Simulation summary

HSE06 run on wurtzite-stannite CdCu2GeS4, Au_Cd, with 25% gold finished: computed widest gap near the Fermi level = 1.610 eV, computed gap between filled and empty levels = 0.000 eV [measured: undoped CdCu2GeS4 (orthorhombic wurtzite-like, Pmn21): band gap 2.05 eV (quoted from earlier experiment)]
r2SCANh run on Cu2RbBr3 [#63], neutral Cu_i, calculated in a cell of 24 atoms finished: computed widest gap near the Fermi level = 1.245 eV, computed gap between filled and empty levels = 0.569 eV, net spin moment of the cell = 1 μB, largest spin moment on one atom = 0.196 μB
HSE06 run on TiZrI4, neutral Ti_Zr in a sheet, calculated in a cell of 36 atoms (remark: doubtful: the cells may be in different spin or electronic states, so their differences needn't come from the stated change) finished: computed widest gap near the Fermi level = 0.547 eV
HSE06 run on CdKSbCl6 [#149], neutral Sb_i, calculated in a cell of 27 atoms finished: computed widest gap near the Fermi level = 1.713 eV, computed gap between filled and empty levels = 1.713 eV, net spin moment of the cell = 1 μB, largest spin moment on one atom = 0.261 μB
HSE06+D3(BJ) run on MgTe [#166], Bi_Mg, 1 of 14 replaced finished: computed widest gap near the Fermi level = 0.850 eV, computed gap between filled and empty levels = 0.850 eV, net spin moment of the cell = 1 μB, largest spin moment on one atom = 0.359 μB [measured: undoped MgTe (phase not stated): band gap 3.5 eV (approximate value)]
LDA run on CuY3SiS7 [#173], Br_S (site 2 of 3), 1 of 14 replaced finished: computed widest gap near the Fermi level = 1.762 eV, computed gap between filled and empty levels = 0.000 eV
WC run on SnAgLa3S7 [#173] finished: computed widest gap near the Fermi level = 1.971 eV, computed gap between filled and empty levels = 1.971 eV
r2SCAN run on Hg2Cd3Se2Te3 [#8], neutral V_Se (next to 1 Cd and 3 Hg), calculated in a cell of 30 atoms finished: computed widest gap near the Fermi level = 0.955 eV, computed gap between filled and empty levels = 0.955 eV
LDA run on CuGa7Te9 [#1], dopants far apart finished: computed widest gap near the Fermi level = 0.574 eV, computed gap between filled and empty levels = 0.574 eV
rev-vdW-DF2 run on Mo2WTe6 [#187], neutral Mo_W, calculated in a cell of 36 atoms finished: computed widest gap near the Fermi level = 0.783 eV, computed gap between filled and empty levels = 0.783 eV
HSE12s run on BiAcNa2Se4 [#10], neutral O_i, calculated in a cell of 32 atoms finished: computed widest gap near the Fermi level = 1.987 eV, computed gap between filled and empty levels = 1.987 eV
PBEsol run on ZnCdTe2 [#115], Hg_Zn, 1 of 8 replaced finished: computed widest gap near the Fermi level = 0.716 eV, computed gap between filled and empty levels = 0.716 eV
HSE06 run on YSc2Al3N6 [P-3m1], C substituting for N (next to 6 Al), 1 in 24 finished: computed widest gap near the Fermi level = 0.869 eV, computed gap between filled and empty levels = 0.869 eV, net spin moment of the cell = 1 μB, largest spin moment on one atom = 0.310 μB
LDA run on Hg3ZnTe4 [Amm2], neutral Te vacancy (next to 4 Hg), 32-atom cell finished: computed widest gap near the Fermi level = 0.274 eV, computed gap between filled and empty levels = 0.274 eV
HSE06 run on chalcopyrite ZnSiP2, Sb_Zn, 1 of 10 replaced finished: computed widest gap near the Fermi level = 0.927 eV, computed gap between filled and empty levels = 0.000 eV [measured: ZnSiP2 (chalcopyrite, I-42d): band gap 2.1 eV (earlier experiments on single crystals)]
HSE06 run on Cd5Mg3S6Se2 [#8], neutral V_S (site 3 of 6), calculated in a cell of 32 atoms finished: computed widest gap near the Fermi level = 2.313 eV, computed gap between filled and empty levels = 2.313 eV